Calculated properties

With PET-OMAD-S+D3(BJ) (machine-learned potential), we obtain for ordered Ge₀.₅Si₀.₅C (space group No. 187) a mean κ_lat (T = 300 K) of 40.16 W/(m K), a basal-plane (⊥ c) lattice thermal conductivity at T = 300 K of 58.63 W/(m K), a lattice thermal conductivity κ_L along c at 300 K of 3.230 W/(m K) and an average κ_L at 300 K (isotopically pure) of 42.68 W/(m K). With r2SCAN+D3(BJ)-ATM, we obtain for Rh₂Sb (space group No. 225) a computed energy gap of 0.00 eV. Calculations on MgTi₅ (space group No. 187) (at 5 GPa) with PET-OMAD-S (machine-learned potential) yield a mean atomic volume of 16.5 Å³/atom. Calculations on ordered Sb₂S₁.₅Se₀.₅Te (space group No. 160) with r2SCAN+D3(BJ) (remark: without LO-TO splitting) yield a maximum zone-center phonon frequency (no LO-TO splitting) of 253 cm-1. Calculations on LaScAs (space group No. 129) with DFT-PBEsol yield a bulk modulus of 71 GPa. When SO2 (Aea2) at ambient pressure is measured, the volume is 18.45 Å³/atom (143 K, diffraction). Calculations on SO2 (space group P21) (at 1.5 GPa) with r2SCAN+D3(BJ) yield a mean atomic volume of 15.9 Å³/atom. With GAM, we obtain for ordered Cd₀.₄Hg₀.₂Zn₀.₄S (space group No. 160) a computed smallest direct gap of 0.996 eV. With DFT-HSE06, we obtain for B₄P₂AsSb (space group No. 115) (uniaxially strained by -4.5% along [001], zero transverse strain) a computed smallest direct gap of 1.257 eV. Calculations on ZrRu2Sn (space group Fm-3m) (+1% biaxial strain in the (001) plane, other dimensions held) with HISS yield a minimum optical phonon frequency ω_min at the Γ point (imaginary modes negative) of 185.8 cm-1. Calculations on Ag₂SiS₃ (space group No. 14) with DFT-PBEsol (remark: without LO-TO splitting) yield a maximum zone-center phonon frequency (no LO-TO splitting) of 578 cm-1. Calculations on Ga2AsSb (space group Cm) (-3% uniaxial strain along [100]) with DFT-r2SCAN (remark: without LO-TO splitting) yield a maximum zone-center phonon frequency (no LO-TO splitting) of 268 cm-1. Calculations on HfTa₃C₂As₂ (space group No. 156) with DFT-r2SCAN yield an a of 3.347 angstrom, a c of 11.96 angstrom, a theoretical density of 12.80 g cm⁻³ and an average nearest-neighbour interatomic distance of 2.343 angstrom. With DFT (LDA), we obtain for ordered Li₀.₅Na₀.₅NbO₃ (space group No. 25) a computed smallest direct gap of 1.812 eV. Calculations on CaMn₂O₅ (space group No. 59) with DFT-PBEsol yield an enthalpy of formation of -2.02 eV atom⁻¹. With Hartree-Fock, we obtain for Sc2O2Se (space group P-3m1) a computed smallest direct gap of 9.103 eV. Calculations on Hg2Al3GaSe4 (space group Cm) with DFT-HSE06 (remark: doubtful: the cells may differ in a second way, such as a distortion that only some of them made, so their differences needn't come from the stated change) yield a computed energy gap of 1.73 eV. Calculations on Zr₃ScAu₄ (space group No. 107) with rVV10 yield an enthalpy of formation of -0.57 eV atom⁻¹. Calculations on ordered CdSnS₁.₅Se₀.₅ (space group No. 160) with PET-OMAD-S (machine-learned potential) yield an enthalpy of formation of -0.48 eV atom⁻¹. Calculations on SrLaCu₂P₂ (space group No. 164) with SOGGA yield a mean atomic volume of 19.5 Å³/atom. Calculations on TaNi₆Sn (space group No. 123) with rev-vdW-DF2 yield a density of electronic states g(E) within roughly 0.2 eV on either side of the Fermi level of 0.599 states/eV per atom. With r2SCAN-L, we obtain for VW4 (space group R-3m) a density of electronic states g(E) within roughly 0.2 eV on either side of the Fermi level of 0.413 states/eV per atom. Calculations on CdBiP (space group No. 24) with DFT-r2SCAN yield a theoretical density of 7.048 g cm⁻³, an average nearest-neighbour interatomic distance of 2.623 angstrom, an a of 4.920 angstrom, a b-axis lattice constant of 7.452 angstrom, a c of 9.056 angstrom and an average nearest-neighbor distance at the 2-coordinate Bi site of 2.643 angstrom. With mBEEF, we obtain for famatinite Cu3SbS4 (space group I-42m) (-1% uniaxial strain along [100]) a density of electronic states g(E) within roughly 0.2 eV on either side of the Fermi level of 0.153 states/eV per atom. With DFT-r2SCAN, we obtain for CsLiSnBr₄Cl₂ (space group No. 5) (under biaxial strain of -3% in the (001) plane) (remark: without LO-TO splitting) a maximum zone-center phonon frequency (no LO-TO splitting) of 305 cm-1. Calculations on ordered Sn₀.₅Ge₀.₅ (space group No. 51) (at 6 GPa) with GFN1-xTB (tight binding) yield a mean atomic volume of 26.2 Å³/atom. With optB88-vdW, we obtain for Ca₂Ni₃As (space group No. 166) (remark: doubtful: it includes the strain energy of another functional's geometry) an enthalpy of formation of -0.47 eV atom⁻¹. With HSE06+D3(BJ), we obtain for VSeCl (space group C2/m) (remark: doubtful: the run may have ended in a false, metastable or unconverged electronic or spin state) a computed energy gap of 0.00 eV. With DFT-r2SCAN, we obtain for NbRh₂Hg (space group No. 139) ((001) plane strained biaxially by +2%, remaining dimensions unchanged) a computed energy gap of 0.00 eV. With PET-OMAD-S (machine-learned potential), we obtain for CuIn₂AsTe₂ (space group No. 119) a bulk modulus of 50 GPa. With DFT-r2SCAN, we obtain for MgSnPSb (space group No. 24) a theoretical density of 4.177 g cm⁻³, an average nearest-neighbour interatomic distance of 2.625 angstrom, an a of 6.114 angstrom, a b-axis lattice constant of 6.284 angstrom, a c of 12.24 angstrom and an average nearest-neighbor distance at the 4-coordinate Sb site of 2.790 angstrom. Calculations on CuAlSn₂O₆ (space group No. 146) (at 4 GPa) with DFT-r2SCAN yield a density of electronic states g(E) within roughly 0.2 eV on either side of the Fermi level of 0.627 states/eV per atom. With optB86b-vdW, we obtain for Ti₆HfNb₂In₃ (space group No. 65) (remark: doubtful: it includes the strain energy of another functional's geometry) an enthalpy of formation of -0.13 eV atom⁻¹.